Simulation summary

Q: What does AM05 give for D03 Fe3Ga?
A: The magnetic moment per atom is 1.48 Bohr magnetons per atom.

Task: estimate the vdW-DF2 result for Pb4V2O4(Se2O5)(SeO3)4 [Fdd2].
Answer: unit-cell parameter a 12.625 Å, b-axis lattice constant 25.766 Å and lattice parameter c 13.408 Å
Experiment gives it a = 12.215, b = 25.029, c = 13.015 Å (296 K, diffraction, on the paper's own axes).